Formula; Space group; System; Method; Remark; Result; measured
(010)-oriented Cd2ZnSSe2 surface; #8; t_film = 6.3 Å; HSE06@PBE; -; calculated smallest direct gap 2.527 eV; -
ZrTiAs2Br2; P2/m; sheet, 1 layer; optB86b-vdW; doubtful: the k-mesh, or the interpolation on it, may be too coarse; near-Fermi-level density of states (DOS, window half-width ≈ 0.2 eV) 0.325 states/eV per atom; -
fluorite-type PtAl2; Fm-3m; (111) surface, 13.6 Å film; PBEsol; -; near-Fermi-level density of states (DOS, window half-width ≈ 0.2 eV) 0.454 states/eV per atom; -
Hf2Ti2VN5; #107; point defect C_N (next to 4 Hf and 2 Ti), C doping level: 20%; PBEsol; doubtful; "net spin magnetization integrated over the cell 0.380 μB; maximum site-projected spin moment 0.343 μB"; -
MnS; -; slab cut parallel to the (001) plane, ca. 12 Å thick, outermost manganese exchanged for iron; PBEsol; -; net magnetic moment μ 1.9 μ_B/atom; -
ReSTe; P63mc; -; PBE+D3(BJ); -; incompressibility 58 GPa; -
(010)-oriented TiSiN2O surface; #9; t_film = 8.7 Å; PBEsol; -; surface energy σ 1.6 J/m2; -
alpha-CsPbI3; -; -; PET-OMAD-S (machine-learned potential); -; formation energy per atom -1.1 eV/atom; CsPbI3 (Pnma): formation enthalpy -538.9 kJ/mol, or -1.117 eV/atom (solution calorimetry in DMSO)